Q: What does DFT (PBE) give for GePbSTe [R3m, #160]?
A: The harmonic average of the effective mass of holes over crystal directions is 0.120 m0.

Task: estimate the DFT (PBEsol) result for O6SnSr2Ti [P4/mmm, #123] (+6.75% shear, axes [110] and [001]) (remark: doubtful).
Answer: harmonic average of the effective mass of holes over crystal directions 1.103 m0

Task: estimate the DFT (PBE) result for HfO5W [Pmn21, #31] (remark: doubtful).
Answer: harmonic average of the effective mass of holes over crystal directions 3.085 m0

Task: estimate the DFT (PBE) result for Na7LiB4O10 [P1] (+2% biaxial strain in the (001) plane, other dimensions held) (remark: doubtful).
Answer: harmonic average of the effective mass of holes over crystal directions 6.852 m0

Task: estimate the mBJ result for BInNP [P-6m2, #187] (remark: doubtful).
Answer: harmonic average of the effective mass of holes over crystal directions 0.365 m0

Task: estimate the DFT (PBEsol) result for cesium platinum iodide [Fm-3m, #225] ((111) in-plane biaxial strain of +2.4%) (remark: doubtful).
Answer: harmonic average of the effective mass of holes over crystal directions 0.849 m0

Task: estimate the DFT (r2SCAN) result for Hf2InKO6 [P4/mmm, #123] (remark: doubtful).
Answer: harmonic average of the effective mass of holes over crystal directions 1.892 m0

Task: estimate the DFT (r2SCAN) result for anduoite (ruthenium diarsenide) (uniaxial [010] strain of -0.75%) (remark: doubtful).
Answer: harmonic average of the effective mass of holes over crystal directions 0.298 m0

Task: estimate the DFT (PBE) result for a sheet of lead selenide.
Answer: harmonic average of the effective mass of holes over crystal directions 0.120 m0

Q: What does DFT (PBEsol) give for LaBiAl2O6 [P42/mcm]?
A: The harmonic average of the effective mass of holes over crystal directions is 1.164 m0.

Q: What does WC give for MgSe2Zn [R-3m, #166] (uniaxial [0001] strain of -1%) (remark: doubtful: the gap is so narrow that the bands may be inverted)?
A: The harmonic average of the effective mass of holes over crystal directions is 0.545 m0.

Q: What does DFT (PBEsol) give for FH2Sc [P4/mmm, #123]?
A: The harmonic average of the effective mass of holes over crystal directions is 0.641 m0.

Task: estimate the optB88-vdW result for CdI2-type hafnium diselenide (+3.6% shear, axes [11-20] and [0001]).
Answer: harmonic average of the effective mass of holes over crystal directions 0.289 m0, strain energy Es 1.105 meV/atom and shear component of the stress tensor 0.381 GPa

Q: What does DFT (LDA) give for AlB5N4P2 [P3m1]?
A: The harmonic average of the effective mass of holes over crystal directions is 0.487 m0.

Q: What does DFT (LDA) give for antifluorite magnesium germanide (at 1.5 GPa) (remark: doubtful: the gap is so narrow that the bands may be inverted)?
A: The harmonic average of the effective mass of holes over crystal directions is 0.174 m0.
In experiments on Mg2Ge (Fm-3m) at ambient pressure, the hole mass is 0.31 m_e (quoted in a review).

Task: estimate the DFT (PBEsol) result for In2P2Sr [P63/mmc, #194] (remark: doubtful: the gap is so narrow that the bands may be inverted).
Answer: harmonic average of the effective mass of holes over crystal directions 0.080 m0

Task: estimate the DFT (PBEsol) result for N8Sn3Zr3 [Imm2, #44].
Answer: harmonic average of the effective mass of holes over crystal directions 0.691 m0

Q: What does DFT (r2SCAN) give for Cd3SeTe3Zn [R3m, #160] (at 1 GPa)?
A: The harmonic average of the effective mass of holes over crystal directions is 0.243 m0.

Task: estimate the DFT (PBE) result for HfGe4SiN8 [C2/m] (-0.75% uniaxial strain along [001]).
Answer: harmonic average of the effective mass of holes over crystal directions 0.464 m0

Task: estimate the DFT (PBEsol) result for CaHfO6PbZr [I-4, #82].
Answer: harmonic average of the effective mass of holes over crystal directions 1.220 m0

Task: estimate the DFT (LDA) result for C2SiSn [P63mc, #186] (+4.5% shear, axes [1-100] and [0001]).
Answer: harmonic average of the effective mass of holes over crystal directions 0.479 m0

Task: estimate the DFT (PBE) result for Al3As4In [P-43m, #215] (under uniaxial strain of +2.25% in the [001] direction, other dimensions fixed).
Answer: harmonic average of the effective mass of holes over crystal directions 0.170 m0, strain energy Es 3.580 meV/atom and uniaxial stress (tension positive) 2.073 GPa

Q: What does GFN1-xTB (tight binding) give for MoS3SeW [P3m1, #156] ((0001) in-plane biaxial strain of +2%)?
A: The harmonic average of the effective mass of holes over crystal directions is 0.647 m0, the strain energy Es is 8.711 meV/atom and the ⟨σ∥⟩ (tension positive) is 3.826 GPa.

Q: What does DFT (PBE) give for gamma-tungsten trioxide ((001) in-plane biaxial strain of -0.8%) (remark: doubtful)?
A: The harmonic average of the effective mass of holes over crystal directions is 1.788 m0.

Q: What does DFT (PBE) give for alumina [Pnma, #62]?
A: The harmonic average of the effective mass of holes over crystal directions is 1.239 m0.

Task: estimate the DFT (r2SCAN) result for HfO9Sr3Zr2 [P4/mmm, #123] (remark: doubtful).
Answer: harmonic average of the effective mass of holes over crystal directions 1.267 m0

Q: What does DFT (PBE) give for Cu7InO4 [P2/m, #10] (+3% biaxial strain in (100), no Poisson relaxation) (remark: doubtful)?
A: The harmonic average of the effective mass of holes over crystal directions is 1.166 m0 and the strain energy Es is 12.23 meV/atom.

Q: What does DFT (PBEsol) give for zirconium disulfide [P21/c, #14] (+1.6% biaxial strain in (010), no Poisson relaxation)?
A: The harmonic average of the effective mass of holes over crystal directions is 0.474 m0, the strain energy Es is 3.703 meV/atom and the ⟨σ∥⟩ (tension positive) is 2.224 GPa.

Task: estimate the LAK result for Sc2GaN3 [Immm].
Answer: harmonic average of the effective mass of holes over crystal directions 0.480 m0

Q: What does DFT (PBEsol) give for Pb2S4SeZn3 [R3m, #160]?
A: The harmonic average of the effective mass of holes over crystal directions is 0.376 m0.

Q: What does MS2 give for BaO6PbZr2 [Pmm2, #25] (remark: doubtful)?
A: The harmonic average of the effective mass of holes over crystal directions is 1.671 m0.

Q: What does vdW-DF-cx give for MgO6Zn5 [R3, #146] ((0001) in-plane biaxial strain of -1%)?
A: The harmonic average of the effective mass of holes over crystal directions is 0.603 m0.